{"formula": "intermetallic Y3LuCo4", "sg": "Cm", "case": "pressure: 5 GPa", "xc": "r2SCAN", "volume [Å³/atom]": 19}
{"formula": "barium tritelluride (BaTe3)", "sg": "P-421m", "xc": "r2SCAN", "volume [Å³/atom]": 36}
{"formula": "Ga3PAs2", "sg": "P63mc", "xc": "PBEsol", "volume [Å³/atom]": 22}
{"formula": "C2H2O4", "sg": "P21/c", "case": "at 2 GPa", "measured": "C2H2O4 (P21/c) at ambient pressure: volume 9.57 Å³/atom (156 K, diffraction)", "xc": "r²SCAN+D3(BJ)", "volume [Å³/atom]": 8}
{"formula": "intermetallic Nb2WMo", "sg": "P4mm", "xc": "PBEsol", "volume [Å³/atom]": 16}
{"formula": "Ga4Se3S5", "sg": "P1", "xc": "PBEsol", "volume [Å³/atom]": 22}
{"formula": "intermetallic MgScPtCu", "sg": "F-43m", "xc": "r²SCAN+rVV10", "volume [Å³/atom]": 16}
{"formula": "Y4GaPS2", "sg": "P2/m", "xc": "PET-OMat-S (machine-learned potential)", "volume [Å³/atom]": 23}
{"formula": "NdTaSbO", "sg": "P4/nmm", "xc": "TM", "volume [Å³/atom]": 20}
{"formula": "Pb7S5Se2", "sg": "R-3m", "xc": "PBEsol", "volume [Å³/atom]": 26}
{"formula": "Sr3Ga2SnSi", "sg": "Imm2", "xc": "r2SCAN", "volume [Å³/atom]": 29}
{"formula": "Pd7Ni", "sg": "Fm-3m", "xc": "PBEsol", "volume [Å³/atom]": 14}
{"formula": "InAl4P2Sb3", "sg": "R3m", "case": "pressure: 4 GPa", "xc": "r2SCAN", "volume [Å³/atom]": 25}
{"formula": "MgScNS", "sg": "P4/mmm", "xc": "r²SCAN+D3(BJ)-ATM", "volume [Å³/atom]": 14}
{"formula": "silver indium oxide (Ag5InO4)", "sg": "P2/m", "xc": "SevenNet-l3i5 (machine-learned potential)", "remark": "doubtful: it relaxed to a cell whose proportions differ from the given one's by over 8%", "volume [Å³/atom]": 15}
{"formula": "Na2AuCoO4", "sg": "Cm", "case": "+0.75% biaxial strain in the (100) plane", "xc": "r2SCAN", "volume [Å³/atom]": 14}